Simulation summary

Formula	Symmetry	lab value	Theory	Remark	Result
MgCd₃Se₄	P4̄3m	-	HSEsol	-	calculated direct band gap 1.93 eV; calculated E_g (with SOC) 1.79 eV; ρ_calc 5.13 g/cc; energy above the lowest-energy combination of other phases 9 meV per atom
SrCaTbBiO₆	P1̄	-	HSE06	4f levels left out	calculated direct band gap 3.95 eV
lutetium calcium oxyborate	Cm	-	HSE06	-	calculated direct band gap 6.24 eV
ZnZrN₂	Pna2₁	-	HSE06	-	calculated direct band gap 4.00 eV; calculated E_g (with SOC) 3.71 eV
niobium dioxide	P2₁/c	-	HSE06	-	calculated direct band gap 1.57 eV
LuBiO₃	R3c	-	HSE06	-	calculated direct band gap 4.64 eV; calculated E_g (with SOC) 4.08 eV; ρ_calc 9.11 g/cc; energy above the lowest-energy combination of other phases 45 meV per atom
pyrite-type platinum diarsenide	-	density 10.5 g/cm³ (sperrylite)	r²SCANh	-	calculated direct band gap 1.56 eV; ρ_calc 10.68 g/cc; energy above the lowest-energy combination of other phases -357 meV per atom
β-silver gallium oxide	-	band gap 2.2 eV (powder)	HSE06	-	calculated direct band gap 1.90 eV; ρ_calc 6.30 g/cc; energy above the lowest-energy combination of other phases 43 meV per atom
K₂ZnS₂	Ibam	band gap 3.9 eV (powder, diffuse reflectance)	HSE06	-	calculated direct band gap 3.81 eV
Fe2WO6	Pbcn	-	HSE06	-	calculated direct band gap 2.97 eV; calculated E_g (with SOC) 2.94 eV
CuCd₈Sb₁₅	P1	-	HSE06	-	calculated direct band gap 0.74 eV
LiPr₂NbO₆	P2₁/c	-	HSE06	4f levels left out	calculated direct band gap 5.18 eV; calculated E_g (with SOC) 5.02 eV
tin disulfide	I4̄2d	SnS2 (P-3m1): smallest direct gap 2.88 eV (optical measurement); SnS2 (hexagonal, P-3m1): band gap 2.3 eV	HSE06	-	calculated direct band gap 2.79 eV; calculated E_g (with SOC) 2.78 eV
Fe3Se4S2	Pm	-	HSE06	-	calculated direct band gap 1.53 eV; calculated E_g (with SOC) 1.52 eV
Rb3MnBr5	I4/mcm	-	HSE06	-	calculated direct band gap 4.89 eV; calculated E_g (with SOC) 4.73 eV
MgMnTe₂	P3̄m1	-	HSE06	-	calculated direct band gap 2.07 eV